Within optB86b-vdW, AsTe<sub>2</sub> (R-3m) is found to have a density of states within about 0.2 eV of the Fermi energy of 0.786 states/eV per atom.
KGaGeO<sub>4</sub> (I-4) was studied in HSE06+BSE, where its binding energy E<sub>bind</sub> of the lowest momentum-direct exciton equals 0.843 eV, its spectral position of the lowest-energy bright exciton equals 4.725 eV and its refractive index at 589 nm including excitonic effects equals 1.794.
LaTa2Sn2 (I4/mmm) was studied in rMS-RPBEl, where its formation enthalpy equals -0.3 eV atom⁻¹.
Within HSE06+D3, C<sub>13</sub>H<sub>12</sub>Cl<sub>2</sub>N<sub>2</sub>OZn (P-1) is found to have an atomic volume of 11 Å³ per atom. As measured, it has a volume of 11.85 Å³/atom (293 K, diffraction).
Within DFT (LDA), Zr<sub>2</sub>VNiGe<sub>2</sub> (P-4m2) is found to have a magnetic moment per atom of 0.1 μB per atom.
Sc<sub>4</sub>ZrLi<sub>5</sub> (P4/mmm) was studied in r2SCAN+D3(BJ), where its atomic volume equals 20 Å³ per atom.
RuFe<sub>3</sub>Zn<sub>4</sub> (P4/mmm) (on the lattice of RuFe3Al4) was studied in DFT-r2SCAN (remark: doubtful: it relaxed to a cell whose proportions differ from the given one's by over 8%), where its magnetic moment per atom equals 1.1 μB per atom.
Within HSE06+D3(BJ), HfVSn<sub>2</sub>S<sub>8</sub> (P3m1) (spins alternating (0001) planes) (remark: doubtful) is found to have a calculated band gap of 0.3 eV.
Within DFT-r2SCAN, FeIr<sub>3</sub> (P6<sub>3</sub>/mmc) (on the lattice of WIr3) is found to have a density of states within about 0.2 eV of the Fermi energy of 1.029 states/eV per atom, an electron spin polarization in an energy window around E<sub>F</sub> of 47.57 % and a largest on-site spin moment of 3.243 μ_B.
BeTe (F-43m) (+1.6% biaxial strain in the (111) plane, other dimensions held) was studied in DFT-r2SCAN, where its orientationally averaged effective hole mass (harmonic average) equals 0.301 m₀, its E(ε) − E(0) equals 5.337 meV atom⁻¹ and its mean in-plane normal stress in the tension-positive convention equals 2.276 GPa.
Within r2SCAN+rVV10, HfSnSe<sub>2</sub>Te<sub>2</sub> (P3m1) (at 1.5 GPa) is found to have an a of 3.884 Å, a unit cell dimension c of 12.68 Å, a density of 7.122 g/cm³, a mean distance to the closest neighbouring atom of 2.760 Å and an average distance from the Sn site to its 6 nearest neighbors of 2.808 Å.
InAsS<sub>2</sub> (C2/m) was studied in DFT-HSE06, where its calculated lowest direct band-gap energy E<sub>dir</sub> equals 1.776 eV.
ReMo₄S₉Te (Cm) was studied in r2SCAN+D3(BJ) (remark: doubtful: it includes the strain energy of another functional's geometry), where its formation enthalpy equals -0.8 eV atom⁻¹.
Within rev-vdW-DF2, CaNi<sub>2</sub>Sb<sub>2</sub>O<sub>4</sub>Se<sub>2</sub> (I4/mmm) (-1.2% uniaxial strain along [110]) is found to have a density of states within about 0.4 eV of the Fermi energy of 0.518 states/eV per atom, an E(ε) − E(0) of 1.318 meV atom⁻¹ and a tension-positive uniaxial stress of -1.871 GPa.
Within DFT-r2SCAN, Zn<sub>3</sub>InGaSe<sub>6</sub> (R3) is found to have a calculated band gap of 1.5 eV.
Within DFT-PBEsol, CoNiCu3 (Cm) is found to have an atomic volume of 11 Å³ per atom.
In<sub>2</sub>Al<sub>4</sub>PSb<sub>5</sub> (Cm) was studied in DFT-r2SCAN, where its atomic volume equals 30 Å³ per atom.
Within DFT-PBEsol, Pt<sub>2</sub>Tl<sub>3</sub> (P-3m1) is found to have an atomic volume of 22 Å³ per atom.
RhAuCd2In2 (P4/mmm) was studied in DFT-r2SCAN, where its atomic volume equals 22 Å³ per atom.
La<sub>2</sub>FePdGe<sub>4</sub> (Amm2) (no spin) was studied in vdW-DF-C09 (remark: doubtful: it includes the strain energy of another functional's geometry), where its energy relative to the ferromagnetically initialized state equals -63.99 meV per Fe atom.
Ga2Al2PAs3 (P3m1) (+2% uniaxial strain along [0001], other dimensions held) was studied in DFT-HSE06, where its calculated band gap equals 1.8 eV.
Within rVV10, SnBiAs2 (R3m) is found to have a density of states within about 0.2 eV of the Fermi energy of 0.541 states/eV per atom and an average Fermi velocity of 5.874 10⁵ m/s.
Au<sub>2</sub>GeSe<sub>3</sub> (Cmc2<sub>1</sub>) (-0.75% biaxial strain in the (100) plane) was studied in rev-vdW-DF2, where its atomic volume equals 26 Å³ per atom.
ZrTiSn<sub>2</sub>Se<sub>2</sub> (P4mm) was studied in DFT (LDA), where its density of states within about 0.2 eV of the Fermi energy equals 0.410 states/eV per atom.
Pb2BiTaO6 (P4/mmm) (at 6 GPa) was studied in DFT-r2SCAN, where its change in cell volume equals -4.197 %.
LiCd<sub>2</sub>GaS<sub>4</sub> (I-4) (+1.5% biaxial strain in the (001) plane) was studied in DFT-PBEsol, where its orientationally averaged effective hole mass (harmonic average) equals 0.501 m₀, its E(ε) − E(0) equals 1.665 meV atom⁻¹ and its mean in-plane normal stress in the tension-positive convention equals 0.844 GPa.
VFeIrNi (Pmmm) was studied in MACE-MPA-0 (machine-learned potential) (remark: without LO-TO splitting), where its highest Γ-point phonon frequency equals 247 cm^-1.
CdH<sub>12</sub>TeO<sub>9</sub> (R3) was studied in DFT-PBEsol (remark: doubtful), where its orientationally averaged effective hole mass (harmonic average) equals 4.824 m₀.
AuCu₂Te₆ (P-31m) was studied in DFT-r2SCAN, where its density equals 8.185 g/cm³, its mean distance to the closest neighbouring atom equals 2.724 Å, its a equals 7.047 Å, its unit cell dimension c equals 5.141 Å and its average distance from the Cu site to its 6 nearest neighbors equals 2.712 Å.
Mn<sub>2</sub>Ga<sub>3</sub> (P-3m1) (spins alternating (11-20) planes) was studied in BEEF-vdW, where its magnetic moment per atom equals 0.0 μB per atom.
Within DFT-r2SCAN, MgFePd<sub>6</sub> (P4/mmm) (-1% biaxial strain in the (001) plane) is found to have a density of states within about 0.2 eV of the Fermi energy of 0.745 states/eV per atom, an electron spin polarization in an energy window around E<sub>F</sub> of -26.10 % and a largest on-site spin moment of 3.448 μ_B.
Zn2HgSe3 (P1) was studied in DFT-r2SCAN, where its electron band mass equals 0.16 m₀.